How well do first-principles methods describe Cs2S5 (P212121)?

### Density
| source | value | notes |
|---|---|---|
| r²SCAN+rVV10 | 3.24 g/cm³ | calculated |
| measured | 3.15 g/cm³ | orthorhombic |

### Volume
| source | value | notes |
|---|---|---|
| r²SCAN+rVV10 | 31.23 Å³/atom | calculated |
| measured | 31.99 Å³/atom | diffraction |